formula  symmetry  case  theory  remark  result  experiment
SnSi4Ge5  R3m  -2% biaxial strain in the (11-20) plane  GGA-PBE  -  calculated VBM–CBM gap 0.00 eV  -
Hg1 O4 S1  #216  -  PBE+D3(BJ)  -  volume 25.3 Å³/atom  Hg1 O4 S1 (Pmn21): volume = 12.59 Å³/atom (diffraction)
alpha-CsPbI3  -  -  GGA-PBE  -  isotropic shear modulus μ (Hill approximation) 6.59 GPa; VRH-averaged elastic modulus E 17.22 GPa; elastic modulus C11 35.19 GPa; elastic modulus C12 4.72 GPa; elastic modulus C44 3.46 GPa  -
Bi1 Mg2 Sb1 Yb1  #156  [0001] axis strained by -2.25%, remaining dimensions unchanged  SCAN  -  conduction-band effective mass 0.25 m0  -
Ge2 La3 N3 O4  #119  -  r²SCAN  -  volumetric mass density 7.270 g/cm3; average nearest-neighbor distance ⟨d_NN⟩ 2.137 angstrom; a-axis length 3.807 angstrom; c-axis length 21.05 angstrom; mean Ge-site bond distance (CN = 5) 1.909 angstrom  -
HoFe2Sn2  I4/mmm  -  GGA-PBEsol  -  magnetic moment per atom 1.68 μB/atom  -
Al1 Bi1 O6 Ti2  #123  -  GGA-PBEsol  -  E_f -2.18 eV/atom  -
Mg4OSe3  R3m  -  GGA-PBE  without LO-TO splitting  highest-frequency Γ mode without LO–TO splitting 562 1/cm  -
ordered Mg0.5Zn0.5O  #115  (001) in-plane biaxial strain of -1%  LDA  -  calculated minimum direct band gap 2.017 eV  Mg0.5Zn0.5O (alloy, P63mc): band gap = 4.5 eV (film)
Bi1 Sb1 Se3  -  2D form  PBE+D3(BJ)  doubtful  ionisation energy 5.61 eV  -
IrAl5Cu  P-6m2  +4.5% biaxial strain in the (0001) plane  GGA-PBE  doubtful  electronic density of states near the Fermi level (within about 0.4 eV) 0.398 states/eV per atom; strain energy 22.14 meV per atom  -
N6 W5 Zr1  #12  -  GGA-PBEsol  -  a-axis length 9.824 angstrom; cell length b 4.183 angstrom; c-axis length 6.338 angstrom; volumetric mass density 14.17 g/cm3; average nearest-neighbor distance ⟨d_NN⟩ 2.082 angstrom; interaxial angle β in the conventional cell 100.0 deg  -